Simulation summary

crystal, symmetry, case, method, calculated band gap [eV], observed
GaAl2N3, Cmc2_1, "(1 0 0) facet, 9.4 Å thin film", HSE06@PBE, 3.94, "GaAl2N3 (alloy, P63mc): band gap 4.87 eV (film, optical transmittance and reflectance)"
Ge2N2O, Cmc2_1, "(0 1 0) facet, 5.8 Å thin film", RPBE, 1.50, -